Computed values

intermetallic TaWIr₆ [P4/mmm]
functional: DFT (r2SCAN)
basal-plane ρe-ph at 300 K: 10.79 μΩ-cm
phonon resistivity ρph parallel to c at T = 300 K: 10.50 μΩ-cm
EPC constant λ: 0.293
300 K electron mean free path: 13.24 nm

intermetallic Ti₃Pd₂Zn [P4mm]
functional: r²SCAN+D3(BJ)
calculated band gap Eg: 0.00 eV

SrZnO2 [Cmcm], on the lattice of BaZnO2
functional: DFT (PBEsol)
wavenumber of the lowest-lying optical phonon at the Brillouin zone centre (negative if imaginary): 11.89 1/cm
average high-frequency dielectric constant: 4.424
directionally averaged long-wavelength refractive index: 2.103

Si₂CSn [Fmm2], +1.5% (010) biaxial strain
functional: DFT (r2SCAN)
longest Sn–neighbour distance in the first coordination sphere: 2.251 angstrom
(010) out-of-plane strain: -0.818 %

InB4N5 [I-4m2]
functional: DFT (r2SCAN)
remark: without LO-TO splitting
highest phonon wavenumber at q = 0 (without LO–TO splitting): 1153 1/cm

W₂MoS₅Se [Cm]
functional: HSE06+D3(BJ)
atomic volume: 17.1 Å³ per atom

strontium cadmium mercury arsenide Sr₄CdHgAs₄ [Cm], under biaxial strain of +1% in the (001) plane, other dimensions fixed
functional: optB88-vdW
calculated band gap Eg: 0.18 eV

InGeTe2 [R-3m], +3% biaxial strain in the (0001) plane, other dimensions held
functional: PET-OMAD-S (machine-learned potential)
remark: without LO-TO splitting
highest phonon wavenumber at q = 0 (without LO–TO splitting): 137 1/cm

niobium tungsten molybdenum carbide NbW₃MoC₅ [P3m1]
functional: DFT (r2SCAN)
intrinsic resistivity at 300 K: 26.3 μΩ-cm

Cd₂GeSe₄ [I-42m], +1.6% (001) biaxial strain
functional: DFT (PBEsol)
static k value: 10.7

rubidium lanthanum selenide RbLaSe₂ [P-3m1]
functional: DFT (r2SCAN)
atomic volume: 34.8 Å³ per atom
experiment: RbLaSe2 (R-3m): volume = 33.60 Å³/atom (153 K, diffraction)

Pd2PtIn3 [P-3m1]
functional: WC
calculated band gap Eg: 0.00 eV